Simulation summary

Fe2BSb (P21), +2.25% biaxial strain in the (001) plane, other dimensions held; GGA-PBE (remark: doubtful); E_strain: 10.77 meV atom⁻¹
IrCu2Al3 (P4/mmm); GGA-PBE; density of states within about 0.2 eV of the Fermi energy: 0.347 states/eV per atom
Chevrel-phase LiMo6Se8, ε_[1-100] = +1%, uniaxial; GFN1-xTB (tight binding); density of states within about 0.4 eV of the Fermi energy: 0.678 states/eV per atom
AgCrWS4 (P2/m); MACE-MPA-0 (machine-learned potential); E_f: -0.4 eV/atom
C15 CaAl2; GGA-PBE; minimum optical phonon frequency ω_min at the Γ point (imaginary modes negative): 176.1 cm⁻¹
TiSTe, 2D form, uniaxial strain of +3% parallel to the shortest primitive vector, no Poisson relaxation; r2SCAN+SOC (remark: doubtful); electron work function: 5.0 eV
Ba5EuGe6Si2 (Cmmm); PBE+U; V/N: 31 A^3/atom
ordered InSb0.5As0.5 (P-4m2), under biaxial strain of +1% in the (001) plane; PET-OMAD-S (machine-learned potential); E_strain: 1.069 meV atom⁻¹; average in-plane stress (tensile positive): 0.563 GPa
CaTaB4C4 (P4/m); MACE-MPA-0 (machine-learned potential); single-crystal elastic constant C44: 23.19 GPa
CoAl (R-3m), under biaxial strain of +1% in the (0001) plane; GGA-PBE; V/N: 13 A^3/atom
CdZnTe2 (P3m1); Stillinger-Weber (force field); V/N: 31 A^3/atom
CoNi2Cu2 (R-3m), under biaxial strain of -0.5% in the (10-10) plane; PET-OMat-S (machine-learned potential); V/N: 11 A^3/atom
HfSi2O6 (C222); DFT-LDA; calculated Eg (direct): 5.040 eV
Al6PAs3Sb2 (Pmm2); DFT-LDA; V/N: 24 A^3/atom
ordered Sc0.5In0.5N (Pm), ε_[100] = -3%, uniaxial; GGA-PBEsol; V/N: 12 A^3/atom
MgGeN2 (P3m1); GGA-PBE; VRH shear modulus G: 69.71 GPa; aggregate Young's modulus Y (VRH): 176.8 GPa; single-crystal elastic constant C11: 234.7 GPa; single-crystal elastic constant C12: 88.47 GPa; single-crystal elastic constant C13: 58.96 GPa; single-crystal elastic constant C33: 262.8 GPa
Pt3PdGeSi3 (Pm); MACE-MPA-0 (machine-learned potential) (remark: without LO-TO splitting); ω_max(Γ): 346 cm⁻¹
InGa5P6 (Cm); GGA-PBE; hole effective mass mh* harmonically averaged over directions: 0.194 m_0; VRH shear modulus G: 46.33 GPa; aggregate Young's modulus Y (VRH): 114.7 GPa; νH: 0.238; Vickers hardness HV from an empirical formula: 6.996 GPa
Ge2Ga2Te5 (P-3m1), under biaxial strain of -2.4% in the (0001) plane; rev-vdW-DF2; V/N: 27 A^3/atom
ordered LiGa0.5Al0.5O2 (C2/m), under biaxial strain of +1% in the (001) plane; GGA-PBE; V/N: 9 A^3/atom
ordered HgS0.25Se0.5Te0.25 (Amm2); SCAN; calculated E_gap: 0.0 eV
ordered Ge0.3Si0.7 (R3m); PET-OMAD-S (machine-learned potential); VRH shear modulus G: 46.57 GPa; aggregate Young's modulus Y (VRH): 117.3 GPa; νH: 0.259; Vickers hardness HV from an empirical formula: 7.032 GPa; polycrystalline longitudinal elastic wave velocity vl: 6.569 km s⁻¹; aggregate shear-wave velocity VS: 3.746 km s⁻¹
zinc-blende InAs, (110) biaxial strain, ε∥ = +2.25%, ε⊥ = 0; SevenNet-l3i5 (machine-learned potential); minimum optical phonon frequency ω_min at the Γ point (imaginary modes negative): 188.2 cm⁻¹
TiSn3S7Se (P3m1); r2SCAN+rVV10; V/N: 23 A^3/atom
Sn4S3Se (Cmmm), +0.75% biaxial strain in the (001) plane; MACE-MPA-0 (machine-learned potential); V/N: 26 A^3/atom
Mn2ZnO4 (I41/a); MACE-MPA-0 (machine-learned potential) (remark: not the ground state); V/N: 11 A^3/atom [lab value: Mn2ZnO4 (I41/amd): volume 10.80 Å³/atom (diffraction)]
Sr2LuV2O7 (I4mm); PBE+U; magnetic moment: 0.0 μ_B/atom
CO2 (P42/mnm); DFT-LDA; V/N: 8 A^3/atom [lab value: CO2 (Pa-3): volume 14.82 Å³/atom (150 K, diffraction)]
BiTeCl (P63mc); PBE+D3(BJ) (remark: without LO-TO splitting); ω_max(Γ): 194 cm⁻¹
Sr2PtTeO6 (I4/m), -1.5% biaxial strain in the (100) plane; GGA-PBE; E_strain: 4.492 meV atom⁻¹; average in-plane stress (tensile positive): -3.425 GPa
Mg2PCl (R3m); GGA-PBEsol (remark: doubtful: the gap is so narrow that the bands may be inverted); effective mass of electrons: 0.16 m_0
Sn2ZrPtS4Se4, 2D form, in-plane uniaxial ε = +0.75%, ⊥ shortest lattice translation; r²SCAN; cell length a: 7.378 Å; b: 13.02 Å; mean nearest-neighbour distance: 2.533 Å; vertical distance between the top and bottom atoms: 3.284 Å; shortest Se–X distance (X in the first shell): 2.526 Å; longest Se–X distance (X = first-shell neighbor): 2.710 Å